First-principles data

We ran PET-OMAD-S (machine-learned potential) on cubic Mg2Si and found that its arithmetic mean of the Voigt and Reuss shear moduli is 40.95 GPa, its modulus of elasticity (Hill average) is 97.18 GPa, its C11 is 107.3 GPa, its C12 is 23.81 GPa, its C44 is 40.43 GPa and its isotropic Poisson ratio (VRH) is 0.186. Measurements on it find a shear modulus of 47.6 GPa (single crystal, isotropic average of measured single-crystal elastic constants), a Young's modulus of 120 GPa (antifluorite), a C11 of 121 GPa (single crystal, 298 K, adiabatic), a C12 of 22 GPa, a C44 of 46.4 GPa (sound velocities) and a Poisson's ratio of 0.18.
When Mg4S2SeTe (Cmmm) is calculated with PET-OMAD-S (machine-learned potential), the arithmetic mean of the Voigt and Reuss shear moduli is 40.50 GPa and the modulus of elasticity (Hill average) is 100.8 GPa.